First-principles data

* hexagonal CsLiS (P6_3/mmc, hexagonal): r2SCAN meta-GGA cell volume per atom 27.8 Å³ per atom
* hexagonal Zr3Ti3Ge2As (P-62m, hexagonal), (0001) plane strained biaxially by +2%: r²SCAN+D3(BJ) cell volume per atom 18.0 Å³ per atom
* tetragonal Ti3Cu2 (I4/mmm, tetragonal), under an applied pressure of 8 GPa: PET-OMAD-S (machine-learned potential) cell volume per atom 13.6 Å³ per atom
* monoclinic Ba2MgCaSe4 (P2/m, monoclinic): DFT (PBEsol) cell volume per atom 28.6 Å³ per atom
* tetragonal SrAuCuSi2 (I-4m2, tetragonal): WC cell volume per atom 18.4 Å³ per atom
* chalcopyrite copper gallium diselenide (I-42d, tetragonal): PET-OMAD-S (machine-learned potential) cell volume per atom 21.5 Å³ per atom; vs expt.: volume 21.76 Å³/atom (293 K, diffraction)
* β1-Cu3Al (Fm-3m): r2SCAN meta-GGA cell volume per atom 12.1 Å³ per atom
* monoclinic Ca4YScS6 (C2/m, monoclinic): DFT (PBEsol) cell volume per atom 20.8 Å³ per atom
* rhombohedral NaBiTe2 (R-3m, rhombohedral): PET-MAD-S 1.6 (machine-learned potential) cell volume per atom 33.1 Å³ per atom
* rhombohedral BaAgBr6 (R-3m, rhombohedral): DFT (PBEsol) cell volume per atom 30.3 Å³ per atom
* orthorhombic Mg2Rh3In (Cmmm, orthorhombic), -2.25% [100] uniaxial strain: HSE06 hybrid DFT cell volume per atom 15.1 Å³ per atom
* Sr3SSe2 (P-3m1): HSE06 hybrid DFT cell volume per atom 29.7 Å³ per atom
* tetragonal CoCu8 (I4/mmm, tetragonal): r²SCAN+rVV10 cell volume per atom 11.3 Å³ per atom
* monoclinic K3NaZn2Se4 (Cm, monoclinic): PET-MAD-S 1.6 (machine-learned potential) cell volume per atom 28.1 Å³ per atom
* TiAg2In4 (P4/mmm): DFT-LDA cell volume per atom 20.0 Å³ per atom
* orthorhombic Cu2ZnSnS2Te2 (Fmm2, orthorhombic), under an applied pressure of 4 GPa: DFT (PBEsol) cell volume per atom 22.2 Å³ per atom
* tetragonal TaRu2Sb (P4/mmm, tetragonal): PET-MAD-S 1.6 (machine-learned potential) cell volume per atom 16.1 Å³ per atom
* tetragonal LaY2ZrO (P4/mmm, tetragonal): r2SCAN meta-GGA cell volume per atom 23.8 Å³ per atom
* trigonal Au2In2Sb (P-3m1, trigonal): BEEF-vdW cell volume per atom 26.1 Å³ per atom
* orthorhombic RbAgZnSe2 (Cmme, orthorhombic): DFT-LDA cell volume per atom 25.7 Å³ per atom
* monoclinic BaSr3Mg2P4 (Cm, monoclinic): vdW-DF3-opt2 cell volume per atom 27.4 Å³ per atom
* tetragonal MgCdSi2P4 (I-4, tetragonal), (001) plane strained biaxially by -2.4%: DFT-LDA cell volume per atom 20.2 Å³ per atom
* rhombohedral LuInB2O6 (R-3, rhombohedral): MS1 cell volume per atom 11.0 Å³ per atom
* YTiCu2 (P4/mmm): HSE06 hybrid DFT (remark: doubtful) cell volume per atom 18.0 Å³ per atom
* Ca2Au2Ag2SiGe3 (C2): HSE06 hybrid DFT cell volume per atom 20.1 Å³ per atom
* Sn2GeSTe2 (P3m1), at 8 GPa: DFT-LDA cell volume per atom 23.8 Å³ per atom
* C40 chromium disilicide (P6_222, hexagonal): DFT-LDA cell volume per atom 11.4 Å³ per atom; vs expt.: volume 12.02 Å³/atom (diffraction)
* tetragonal Co3Cu (I4/mmm, tetragonal): MACE-MPA-0 (machine-learned potential) cell volume per atom 11.2 Å³ per atom
* cubic Ca3PBr3 (Pm-3m, cubic): PET-MAD-S 1.6 (machine-learned potential) cell volume per atom 28.9 Å³ per atom
* tetragonal MgIn2SnAs4 (I-42m, tetragonal), (001) plane strained biaxially by +0.5%: HSE06 hybrid DFT cell volume per atom 28.2 Å³ per atom
* hexagonal InFeO3: HSE12s (remark: not the ground state) cell volume per atom 11.7 Å³ per atom; vs expt.: volume 11.67 Å³/atom (296 K, diffraction)
* Sr4NiPtCu2P4 (Imm2), +1% biaxial strain in the (001) plane: DFT (PBEsol) cell volume per atom 20.5 Å³ per atom